DFT results

DFT (r2SCAN) gives the (110) face of V4WIr5 (P4/mmm, tetragonal) (7.7 Å thick) a DOS near E_F (about ±0.2 eV) of 1.154 states/eV per atom. DFT (PBEsol) gives the (001) face of HfZr5In6 (Immm, orthorhombic) (6.6 Å thick) a DOS near E_F (about ±0.2 eV) of 1.222 states/eV per atom. hybrid DFT (HSE06) predicts that the (110) face of TiCoAgAl (P4mm, tetragonal) (8.0 Å thick) has a DOS near E_F (about ±0.2 eV) of 0.333 states/eV per atom. DFT (LDA) gives the (101) face of Fe2Ir3Zn (P4/mmm, tetragonal) (10.4 Å thick) a DOS near E_F (about ±0.2 eV) of 1.075 states/eV per atom, a spin polarization around the Fermi energy of -2.82 % and a highest spin moment of any atom of 2.896 μ_B. HSE12s+SOC gives the (110) surface of Sc2IrAg (Fm-3m) (9.3 Å film) a DOS near E_F (about ±0.2 eV) of 0.557 states/eV per atom. DFT (PBEsol) predicts that the (101) face of La2NiAl4Ge2 (I4/mmm, tetragonal) (16.6 Å thick) has a DOS near E_F (about ±0.2 eV) of 0.451 states/eV per atom. SG4 predicts that the (100) face of Nb7Mo (I4/mmm, tetragonal) (11.5 Å thick) has a DOS near E_F (about ±0.2 eV) of 1.155 states/eV per atom. DFT (r2SCAN) predicts that the (110) face of Ir2InGa (P4/mmm, tetragonal) (8.4 Å thick) has a DOS near E_F (about ±0.2 eV) of 0.653 states/eV per atom. DFT (PBEsol) predicts that NdN (Fm-3m) has a DOS near E_F (about ±0.2 eV) of 3.444 states/eV per atom, a mean carrier speed at the Fermi energy of 0.453 10⁵ m/s, a spin polarization around the Fermi energy of 97.47 % and a highest spin moment of any atom of 2.831 μ_B. As measured, NdN (Fm-3m) has an ordered moment of 2.69 μB (for Nd, by neutron diffraction, on a powder). hybrid DFT (HSE06) predicts that a (101) slab of Sc2O (≈12-Å-thick layer) has a DOS near E_F (about ±0.2 eV) of 0.527 states/eV per atom. r²SCAN+D3(BJ)-ATM predicts that the (10-10) face of CaCu2Al (P6_3/mmc, hexagonal) (10.9 Å thick) (remark: doubtful) has a DOS near E_F (about ±0.2 eV) of 0.404 states/eV per atom. DFT (LDA) predicts that the (100) surface of CaNbIr2Al (I-4m2) (4.1 Å film) has a DOS near E_F (about ±0.2 eV) of 0.830 states/eV per atom. SG4 predicts that the (100) face of YCoGe2 (Cmcm, orthorhombic) (4.1 Å thick) has a DOS near E_F (about ±0.2 eV) of 0.691 states/eV per atom. WC predicts that the (110) face of Sn5Te6 (C2/m, monoclinic) (6.2 Å thick) has a DOS near E_F (about ±0.2 eV) of 0.473 states/eV per atom. r²SCAN+SOC predicts that the (001) face of Zr3Au2Zn4 (C2/m, monoclinic) (21.0 Å thick) has a DOS near E_F (about ±0.2 eV) of 0.666 states/eV per atom. DFT (LDA) predicts that the (11-20) face of ZnInF6 (R-3, rhombohedral) (10.5 Å thick) has a DOS near E_F (about ±0.2 eV) of 1.078 states/eV per atom. hybrid DFT (HSE06) gives the (010) face of Sc6SiS5 (C2/m, monoclinic) (16.5 Å thick) a DOS near E_F (about ±0.2 eV) of 0.395 states/eV per atom. hybrid DFT (HSE06) gives Hf2TaAu (P4/mmm, tetragonal) a DOS near E_F (about ±0.2 eV) of 0.667 states/eV per atom and a mean carrier speed at the Fermi energy of 4.835 10⁵ m/s. WC gives the (001) face of CaGa2Al (Pnma, orthorhombic) (5.6 Å thick) a DOS near E_F (about ±0.2 eV) of 0.378 states/eV per atom. SCAN+rVV10 predicts that the (100) face of Sn2HgBi2 (P-1, triclinic) (4.4 Å thick) (remark: doubtful) has a DOS near E_F (about ±0.2 eV) of 0.560 states/eV per atom. DFT (PBEsol) gives the (110) face of In5Sn6 (C2/m, monoclinic) (10.8 Å thick) a DOS near E_F (about ±0.2 eV) of 0.449 states/eV per atom. DFT (LDA) gives Y3Al (Pm-3m, cubic) a DOS near E_F (about ±0.2 eV) of 1.242 states/eV per atom and a mean carrier speed at the Fermi energy of 2.912 10⁵ m/s. hybrid DFT (HSE06) predicts that the (010) surface of Y5HfN6 (C2/m) (5.1 Å film) has a DOS near E_F (about ±0.2 eV) of 0.181 states/eV per atom. hybrid DFT (HSE06) predicts that the (110) face of PtZnIn (F-43m, cubic) (6.5 Å thick) has a DOS near E_F (about ±0.2 eV) of 0.405 states/eV per atom. WC gives the (110) face of TiMnRhCo (F-43m, cubic) (8.4 Å thick) a DOS near E_F (about ±0.2 eV) of 0.705 states/eV per atom, a spin polarization around the Fermi energy of -5.18 % and a highest spin moment of any atom of 3.521 μ_B. DFT (r2SCAN) gives the (010) face of Mn2PAs (Pmn2_1, orthorhombic) (10.6 Å thick) a DOS near E_F (about ±0.2 eV) of 0.460 states/eV per atom, a spin polarization around the Fermi energy of -24.83 % and a highest spin moment of any atom of 3.126 μ_B. HISS gives the (010) face of Ba2Cu3O5 (Immm, orthorhombic) (7.9 Å thick) a DOS near E_F (about ±0.2 eV) of 0.264 states/eV per atom. r²SCAN+D3(BJ)-ATM predicts that the (100) surface of Zr6MoRh (I4/mmm) (4.6 Å film) has a DOS near E_F (about ±0.2 eV) of 1.090 states/eV per atom. DFT (PBEsol) predicts that the (110) face of Hf4NiGe4 (C2/m, monoclinic) (10.4 Å thick) has a DOS near E_F (about ±0.2 eV) of 0.629 states/eV per atom. DFT (r2SCAN) gives a (001) slab of SrPd5Bi2 (~12 Å thick, indexed on the ordered crystal's axes, outermost Bi replaced by Pb) a DOS near E_F (about ±0.2 eV) of 0.718 states/eV per atom. DFT (r2SCAN) gives the (110) face of Zr2RuPd (P4/mmm, tetragonal) (9.1 Å thick) a DOS near E_F (about ±0.2 eV) of 0.785 states/eV per atom. DFT (r2SCAN) gives the (100) surface of BaMg2PtAu (I4mm) (4.4 Å film) (remark: doubtful) a DOS near E_F (about ±0.2 eV) of 0.629 states/eV per atom.